First-principles data

We ran GGA-PBEsol on MgTaNbO6(101) surface [P-42_1m] (d_slab = 8.4 Å) and found that its calculated smallest direct gap is 2.891 eV. We ran HSE06@PBE on Al6SbP2As3(10-10) surface [P31m] (d_slab = 18.1 Å) and found that its calculated smallest direct gap is 2.197 eV. When a nanosheet of WMoS2Se2 [Pm] (2L) is calculated with HSE06@PBE, the calculated smallest direct gap is 1.630 eV. Experimentally, WMoS2Se2 (alloy, P63/mmc) has an optical gap of 1.74 eV (nanostructure, UV-Vis absorbance). When In4AlP3As2(11-20) surface [R3m] (d_slab = 6.3 Å) is calculated with HSE06 hybrid DFT, the calculated smallest direct gap is 1.422 eV. We ran rSCAN on a nanosheet of WSSe [P-3m1] (2L) and found that its calculated smallest direct gap is 1.894 eV. Experiment gives WSSe (alloy, P63/mmc) an optical gap of 1.77 eV (1 layer, micro-photoluminescence peak). When a (010) film of Hg2ZnTe3 (about 13 Å thick ({110} on the underlying cubic axes), with Se for the outermost Te) is calculated with HSE06@PBE, the calculated smallest direct gap is 1.129 eV. When Ga4AlP5(11-20) surface [R3m] (d_slab = 7.7 Å) is calculated with r2SCAN meta-GGA, the calculated smallest direct gap is 1.905 eV. We ran PBE+D3 on wurtzite InP(10-10) surface [P6_3mc] (d_slab = 14.3 Å) and found that its calculated smallest direct gap is 0.973 eV. When InP (P63mc) is measured, the band gap is 1.42 eV (nanostructure, 300 K, photoluminescence).